According to HSE06 hybrid DFT, PbPoO3 (space group Cc) has a computed band-gap energy of 3.5 eV. At the HSE06 hybrid DFT level, LaS (space group P6<sub>3</sub>/mmc) shows a computed band-gap energy of 0.0 eV. Measurements on LaS (Fm-3m) find a band gap of 0 eV (a metal, no gap). At the r²SCAN+rVV10 level, Zr2P4O13S (space group C2) shows a computed band-gap energy of 3.0 eV. According to HSE06 hybrid DFT, KMg<sub>2</sub>BiSe (space group P2/m) has a computed band-gap energy of 1.2 eV. At the HSE06 hybrid DFT level, YBi<sub>15</sub>O<sub>24</sub> (space group Pm) shows a computed band-gap energy of 2.6 eV. At the DD-RSH-CAM with spin-orbit coupling level, ZnGa<sub>2</sub>GeN<sub>4</sub> (space group Pmn2<sub>1</sub>) shows a computed band-gap energy of 3.7 eV. In the lab, ZnGa2GeN4 (alloy, P63mc) shows a band gap of 3.02 eV. At the HSE06 hybrid DFT level, Au<sub>3</sub>AsS<sub>3</sub> (space group P-43m) shows a computed band-gap energy of 1.9 eV. According to r2SCAN meta-GGA, Ta2Cr4Si5 (space group Ibam) has a computed band-gap energy of 0.0 eV. According to DD-r²SCANH with spin-orbit coupling, IrAlSi (space group Aea2) has a computed band-gap energy of 1.0 eV. According to r²SCAN+rVV10, Bi2TeS2 (space group R3m) has a computed band-gap energy of 0.9 eV. According to HSE06 hybrid DFT, Sc(OCN)(OH)<sub>2</sub> (space group Cc) has a computed band-gap energy of 6.4 eV. At the HSE06 hybrid DFT level, In<sub>3</sub>AlN<sub>4</sub> (space group I-42m) shows a computed band-gap energy of 1.5 eV. At the G0W0 with spin-orbit coupling level, MgIn<sub>2</sub>SnP<sub>4</sub> (space group I-42m) shows a computed band-gap energy of 1.9 eV. At the DD-r²SCANH with spin-orbit coupling level, TiSnF6 (space group P1) shows a computed band-gap energy of 6.3 eV. According to HSE06+D3, AgAlGe2P4 (space group I-42m) has a computed band-gap energy of 0.8 eV. At the HSE06 hybrid DFT level, Sc<sub>4</sub>Se<sub>5</sub>S (space group C2/m) shows a computed band-gap energy of 0.4 eV. According to r2SCAN meta-GGA, CuAl<sub>2</sub>Si<sub>2</sub>As<sub>5</sub> (space group C2) has a computed band-gap energy of 1.0 eV. According to HSE06 hybrid DFT, NaZnSnSb (space group P21) has a computed band-gap energy of 0.5 eV. At the HSE06 hybrid DFT level, K<sub>2</sub>SiS<sub>4</sub> (space group C2/m) shows a computed band-gap energy of 3.5 eV. According to HSE06 hybrid DFT, SrAl2O(BO3)2 (space group R-3c) has a computed band-gap energy of 6.4 eV. At the HSE06 hybrid DFT level, PbInSeI (space group R3m) shows a computed band-gap energy of 0.5 eV. According to r2SCAN meta-GGA, Zr<sub>3</sub>Cu<sub>5</sub>ZnIn (space group R3m) has a computed band-gap energy of 0.0 eV. According to HSE06 hybrid DFT, BO (space group Immm) has a computed band-gap energy of 4.5 eV. According to DD-r²SCANH with spin-orbit coupling, Y<sub>8</sub>Pt<sub>8</sub>O<sub>27</sub> (space group Cm) has a computed band-gap energy of 2.2 eV. According to r2SCAN meta-GGA, MnSn<sub>2</sub> (space group I4/mcm) has a computed band-gap energy of 0.0 eV. According to r2SCAN meta-GGA, Fe<sub>2</sub>Co<sub>3</sub>Al (space group P-3m1) has a computed band-gap energy of 0.0 eV. At the r2SCAN meta-GGA level, Ga5N4 (space group Pm) shows a computed band-gap energy of 0.0 eV. According to DD-r²SCANH with spin-orbit coupling, CaSnTe<sub>2</sub> (space group P4/nmm) has a computed band-gap energy of 0.7 eV. According to r2SCAN meta-GGA, Ti<sub>4</sub>Ta<sub>3</sub>C<sub>4</sub>N<sub>3</sub> (space group R-3m) has a computed band-gap energy of 0.0 eV. According to HSE06 hybrid DFT, Mg3N2 (space group C2/m) has a computed band-gap energy of 1.8 eV. In the lab, Mg3N2 (Ia-3) shows a band gap of 2.8 eV. According to HSE06 hybrid DFT, CaTi(BO<sub>3</sub>)<sub>2</sub> (space group R-3) has a computed band-gap energy of 5.0 eV. At the r2SCAN meta-GGA level, K2BaYSe3Br (space group P21/m) shows a computed band-gap energy of 2.4 eV.